L12 Ir3Zr [Pm-3m] / DFT-LDA (remark: without LO-TO splitting) / highest zone-center phonon frequency: 216 cm⁻¹
tetragonal Br4K2Pt [P4/mmm], (001) in-plane biaxial strain of +2% / GGA-PBEsol (remark: without LO-TO splitting) / highest zone-center phonon frequency: 233 cm⁻¹ [observed: unstrained Br4K2Pt (P4/mmm): highest zone-centre phonon 232 cm⁻¹ (vibrational spectroscopy)]
monoclinic Cd3MgTe4 [Cm] / PET-OMAD-S (machine-learned potential) / volume: 34 Å³ per atom
rock-salt BaS [Fm-3m], +2% biaxial strain in the (001) plane, other dimensions held / GGA-PBEsol / hole mass (harmonic mean over directions): 0.545 m_e / energy relative to the unstrained cell: 8.177 meV/atom / mean in-plane stress, positive in tension: 2.131 GPa
Cd4TeS3 [P-43m] / SCAN / energy of mixing from CdTe and CdS in the F-43m structure: 33.75 meV/atom
ZrGa3 [I4/mmm] / optB88-vdW / calculated band gap: 0.0 eV
rock-salt CdTe / BLYP / formation energy: -0.3 eV per atom [observed: CdTe (zincblende, F-43m): formation enthalpy -22.1 kcal/mol]
Ge5Si [P3m1] / GGA-PBEsol / lowest optical phonon at the zone centre (negative if imaginary): 54.90 cm⁻¹ / mean lattice thermal conductivity at 300 K: 38.06 W/(m K) / lattice thermal conductivity across the c axis at 300 K: 42.20 W/(m K) / mean lattice thermal conductivity at 300 K with a single isotope of each element: 43.10 W/(m K)
face-centered tetragonal In / PBE+D3 / volume: 27 Å³ per atom [observed: volume 26.14 Å³/atom (diffraction)]
rhombohedral N2SiZn [R-3m] / PET-OMat-S (machine-learned potential) / bulk modulus: 221 GPa
hexagonal close-packed Re, (0001) in-plane biaxial strain of -2.4% / GGA-PBE / lowest optical phonon at the zone centre (negative if imaginary): 108.1 cm⁻¹
Au2S [Pn-3m] / PBE+D4 / mean electron effective mass: 0.25 electron masses
cubic LuRu2Ti [Fm-3m] / DFT-LDA / bulk modulus: 196 GPa
rock-salt NTi, uniaxial [110] strain of -3.6%, laterally clamped / GFN1-xTB (tight binding) (remark: without LO-TO splitting) / highest zone-center phonon frequency: 337 cm⁻¹
tetragonal BCr2 [I4/mcm] / PET-OMAD-S (machine-learned potential) / shear modulus (Hill average): 171.1 GPa / Young's modulus (Hill average): 422.8 GPa / elastic constant C11: 477.2 GPa / elastic constant C12: 140.4 GPa / elastic constant C13: 183.0 GPa / elastic constant C33: 432.6 GPa
tetragonal Al2AsP [P-4m2] / GGA-PBEsol / density: 3.065 g/cm³ / mean distance to the nearest neighbour: 2.400 Å / mean distance from As to its 4 nearest neighbours: 2.442 Å / mean distance from P to its 4 nearest neighbours: 2.386 Å
orthorhombic O2Ti [Pnma] / r²SCAN / volume: 17 Å³ per atom [observed: O2Ti (P42/mnm): volume 10.41 Å³/atom (diffraction)]
T2-MgAl2C2 [P-3m1], +1.6% biaxial strain in the (11-20) plane / GGA-PBEsol / bulk modulus: 125 GPa
rhombohedral Ir3S2Sn2 [R-3m] / GGA-PBE / calculated band gap: 0.0 eV
cubic BaCl2 [Fm-3m], in the unit cell of SrCl2 / GGA-PBEsol / shear modulus (Hill average): 14.37 GPa / Young's modulus (Hill average): 40.06 GPa / elastic constant C11: 88.35 GPa / elastic constant C12: 50.40 GPa / elastic constant C44: 11.92 GPa
PdAsS [P213] / PET-OMAD-S (machine-learned potential) / volume: 17 Å³ per atom [observed: volume 17.56 Å³/atom (diffraction)]
tetragonal AlCuRhTi [P4mm] / GGA-PBEsol / density: 7.343 g/cm³ / mean distance to the nearest neighbour: 2.574 Å / lattice constant a: 2.911 Å / lattice constant c: 6.441 Å / mean distance from the Cu site to its 8 nearest neighbours: 2.617 Å
cubic Mg2Si [Fm-3m], (001) in-plane biaxial strain of -1.5% / PBEsol+D3(BJ) / lowest optical phonon at the zone centre (negative if imaginary): 287.8 cm⁻¹
monoclinic P2Ta [C2/m] / GGA-PBEsol / density: 8.632 g/cm³ / mean distance to the nearest neighbour: 2.445 Å / lattice constant a: 8.824 Å / lattice constant b: 3.247 Å / lattice constant c: 7.473 Å / β of the conventional cell: 119.2 ° [observed: density 8.41 g/cm³ (NbAs2 type), a = 8.869, b = 3.269, c = 7.499 Å (single crystal, single-crystal X-ray diffraction, on the paper's own axes)]
cubic C4Hf3Ta [Pm-3m] / GGA-PBE / calculated band gap: 0.0 eV
Be [P63/mmc], at 1.5 GPa / GGA-PBEsol / elastic constant C33: 391.8 GPa / elastic constant C44: 168.6 GPa / Poisson's ratio (Hill average): 0.058 / longitudinal speed of sound in a polycrystal: 13.38 km/s / transverse speed of sound in a polycrystal: 9.162 km/s / elastic Debye temperature: 1501 K [observed: Be (P63/mmc) at ambient pressure: C44 162.5 GPa (single crystal, 298 K, adiabatic), Poisson's ratio 0.08 (I-70-A optical grade), longitudinal speed of sound 12890 m/s (293 K), transverse speed of sound 8.9 km/s, Debye temperature 1440 K (calorimetric, low-temperature limit); Be (hcp, P63/mmc) at ambient pressure: C33 336.4 GPa (single crystal, 298 K)]
rock-salt CTa, P = 12 GPa / DFT-LDA (remark: without LO-TO splitting) / highest zone-center phonon frequency: 602 cm⁻¹
tetragonal N4NbTi3 [P4/mmm] / r²SCAN / volume: 10 Å³ per atom
cubic CNb / GGA-PBEsol / lattice constant a: 4.447 Å / density: 7.926 g/cm³ / mean distance to the nearest neighbour: 2.223 Å / mean distance from Nb to its 6 nearest neighbours: 2.223 Å [observed: a = 4.469 Å (NaCl type, 293 K), density 7.78 g/cm³ (B1 (rock salt))]
tetragonal CuRuTi2 [P4/mmm] / SevenNet-l3i5 (machine-learned potential) / elastic constant C44: 60.88 GPa / Poisson's ratio (Hill average): 0.370 / longitudinal speed of sound in a polycrystal: 5.644 km/s / transverse speed of sound in a polycrystal: 2.567 km/s / elastic Debye temperature: 351.0 K
cubic RuSiV [F-43m] / GGA-PBEsol (remark: without LO-TO splitting) / highest zone-center phonon frequency: 292 cm⁻¹
tetragonal OSiZr [P4/nmm] / GGA-PBEsol / density: 5.754 g/cm³ / mean distance to the nearest neighbour: 2.231 Å / lattice constant a: 3.280 Å / lattice constant c: 7.258 Å / mean distance from the O site to its 5 nearest neighbours: 2.348 Å